Compound  Space group  experiment  Theory  Lattice thermal conductivity along a at 300 K by the Boltzmann equation in r2SCAN [W/(m K)]  Lattice thermal conductivity along b at 300 K by the Boltzmann equation in r2SCAN [W/(m K)]  Lattice thermal conductivity along c at 300 K by the Boltzmann equation in r2SCAN [W/(m K)]  Free path beyond which half of the heat is carried at 300 K by the Boltzmann equation in r2SCAN [nm]  Mean lattice thermal conductivity with one isotope of each element at 300 K by the Boltzmann equation in r2SCAN [W/(m K)]  Share of the heat-carrying phonons' scattering that is by four-phonon collisions at 300 K by the Boltzmann equation in r2SCAN [%]
Cd$_{5}$S$_{4}$Te  #119  -  r2SCAN+rVV10  3.99  3.99  2.46  29.8  3.55  28.9
Cd$_{2}$CuInS$_{4}$  #121  -  r²SCAN  7.87  7.87  7.77  173.1  7.94  23.0
CsErO$_{2}$  #194  -  r²SCAN  9.20  9.20  5.19  23.8  7.89  9.0
Ce3Pt3Sb4  I-43d  -  r²SCAN  2.23  2.23  2.23  58.5  2.24  4.2
OsAl2  I4/mmm  -  r²SCAN  23.37  23.37  22.79  67.0  23.56  3.0
Cd$_{2}$S$_{4}$Si  #121  -  r2SCAN+rVV10  3.29  3.29  4.80  108.1  3.84  19.3
chalcopyrite ZnSnP2  I-42d  thermal conductivity 4.2 W/(m K) (polycrystal, 300 K, flash thermal diffusivity)  r²SCAN  37.87  37.87  38.85  415.1  43.63  14.5
CaMoN3  C2/m  -  r²SCAN  4.96  9.88  6.63  24.8  7.20  8.9
AgCuGaInTe$_{4}$  #82  -  r²SCAN  3.73  3.73  3.45  127.7  3.66  18.4
KMgAsO4  R-3  -  r²SCAN  5.13  5.13  2.45  48.2  4.26  9.4
CsLiTe$_{2}$Zn  #119  -  r2SCAN+rVV10  2.12  2.12  1.25  15.3  1.86  17.0
Ni$_{3}$S$_{8}$Ta$_{2}$  #55  -  r²SCAN  7.09  4.72  37.73  111.1  17.17  3.4